[r2SCAN meta-GGA] calcium hafnium arsenide (Ca4HfAs4) (Cm): average volume per atom = 26.1 A^3/atom
[r2SCAN meta-GGA] yttrium gold ruthenium oxide (YAuRu2O6) (P-3): mass density = 7.49 g/cm^3, signed distance to the hull of all other phases (positive above) = 106 meV/atom, cohesive energy Ec = 5.35 eV atom⁻¹, DOS(EF) = 0.28 per eV per atom
[r2SCAN meta-GGA] Cd3InCr8AsSe3S12 (Pm): average volume per atom = 20.2 A^3/atom
[r2SCAN meta-GGA] lithium palladium telluride (Li15PdTe8) (F-43m): shear modulus = 13 GPa, E = 34 GPa
[r2SCAN meta-GGA] Y2NF3 (P2/c): average volume per atom = 14.1 A^3/atom
[r2SCAN meta-GGA] nickel molybdenum nitride (Ni3Mo2N4) (Pc): magnetic moment = 0.00 μB per atom
[G0W0 from HSE06 with spin-orbit coupling] Ca-Ag-Bi compound CaAgBi (Pnma), start: HSE06: G0W0 class margin = 0.46 eV, signed inversion gap at the G0W0 level (negative when bands are inverted) = -0.46 eV, persistent inversion energy in the single-shot GW approximation = -0.46 eV
[diffusion Monte Carlo on cohesion (with LDA's fixed nodes)] TeO3 (R-3c): DMC cohesive energy = 3.26 eV atom⁻¹
[r2SCAN+U] manganese aluminum zirconium oxide (MnAlZrO5) (P4mm): formation energy = -2.81 eV atom⁻¹
[r2SCAN meta-GGA] Hf-Zr compound HfZr2 (P63/mmc): formation energy = 0.01 eV atom⁻¹
[r2SCAN meta-GGA] strontium indium nitride (Sr2In3N2) (C2/m): mass density = 6.08 g/cm^3, signed distance to the hull of all other phases (positive above) = 73 meV/atom, cohesive energy Ec = 3.41 eV atom⁻¹, DOS(EF) = 0.04 per eV per atom
[the learned potential PET-MAD, at its own relaxed structure and not DFT's] Hf2Ge (I4/mmm): MLIP-relaxed volume = 19.46 A^3/atom, E_f (MLIP energies, MLIP-relaxed geometries) = -0.587 eV atom⁻¹, MLIP energy above competing phases (MLIP-relaxed structures) = 129 meV/atom
[r2SCAN meta-GGA] zinc tungsten oxide (Zn3WO6) (C2/c): formation energy = -1.90 eV atom⁻¹
[r2SCAN+rVV10] LiAt (P63/mmc): mass density = 6.17 g/cm^3, signed distance to the hull of all other phases (positive above) = -801 meV/atom
[r2SCAN meta-GGA] copper zirconium oxide (Cu2ZrO3) (P1): average volume per atom = 13.3 A^3/atom
[optB86b-vdW] orthorhombic GeSe: average volume per atom = 23.2 A^3/atom; vs measured: volume 22.57 Å³/atom (diffraction)
[r2SCAN meta-GGA] titanium vanadium nitride (TiVN2) (P4/mmm): magnetic moment = 0.00 μB per atom
[r2SCAN+U] indium molybdenum oxide (In3MoO6) (Ia-3): mass density = 6.89 g/cm^3, signed distance to the hull of all other phases (positive above) = -10 meV/atom
[r2SCAN+rVV10] barium chloride (BaCl2) (I41/amd), (100) surface: specific surface energy = 0.25 J/m^2
[r2SCAN+rVV10] La-Th compound La2Th3 (I4/mmm): incompressibility = 40 GPa
[r2SCAN meta-GGA] tantalum niobium germanide (Ta2Nb6Ge) (R-3), (10-10) surface: specific surface energy = 2.22 J/m^2
[r2SCAN+rVV10] iridium tungsten oxide (IrWO5) (Pnna): formation energy = -1.59 eV atom⁻¹
[r2SCAN meta-GGA] beryllium molybdenum nitride (BeMoN2) (R3m), (11-20) surface: specific surface energy = 2.99 J/m^2
[r2SCAN meta-GGA] cesium magnesium manganese antimonide (CsMgMnSb2) (P42/mmc): formation energy = -0.51 eV atom⁻¹
[HSE06 with spin-orbit coupling] thorium telluride (ThTe2) (P-62m): theoretical energy gap = 0.00 eV
[r2SCAN meta-GGA] Co-Pd-Zn compound Co2PdZn2 (P41212): mass density = 9.25 g/cm^3, signed distance to the hull of all other phases (positive above) = 127 meV/atom, cohesive energy Ec = 3.44 eV atom⁻¹, DOS(EF) = 0.66 per eV per atom
[r2SCAN+rVV10] chromium iron arsenide (CrFe3As3) (Pnma): highest magnetic moment on any atom = 3.03 μ_B, μ_0M_s = 0.00 T, magnitude of the spin polarization at the Fermi level = 0.00 %, energy of the lowest non-ferromagnetic order relative to the ferromagnetic state = -38 meV per magnetic atom
[diffusion Monte Carlo on cohesion (with LDA's fixed nodes)] BaCaBe4P4 (Cmmm): DMC cohesive energy = 3.84 eV atom⁻¹
[r2SCAN+U+rVV10] V2LiOF7 (P-4c2): highest magnetic moment on any atom = 0.81 μ_B, μ_0M_s = 0.00 T, energy of the lowest non-ferromagnetic order relative to the ferromagnetic state = -10 meV per magnetic atom
[HSE06 hybrid DFT] Be5SiB2C (I-4m2): theoretical energy gap = 0.53 eV
[r2SCAN+U] zinc cobalt oxide (ZnCoO2) (I-42d): incompressibility = 145 GPa
[r2SCAN meta-GGA] lutetium scandium chromium silicide (LuScCr4Si4) (C2/m): mass density = 5.62 g/cm^3, signed distance to the hull of all other phases (positive above) = 3 meV/atom, cohesive energy Ec = 4.60 eV atom⁻¹, DOS(EF) = 0.44 per eV per atom